Calculated properties

AgSn2As3 in No. 9 was studied in r2SCAN+rVV10, where its volume equals 27 Å³ per atom.
Within r²SCAN, ordered AgGa0.5Al0.5O2 in No. 164 is found to have a volume of 11 Å³ per atom.
Within r2SCAN+U, Ba3FeNb2O9 in No. 12 is found to have a volume of 14 Å³ per atom.
Experimentally, Li2SrTa2O7 (I4/mmm) has a volume of 11.83 Å³/atom (diffraction). Within r²SCAN, Li2SrTa2O7 in No. 63 is found to have a volume of 12 Å³ per atom.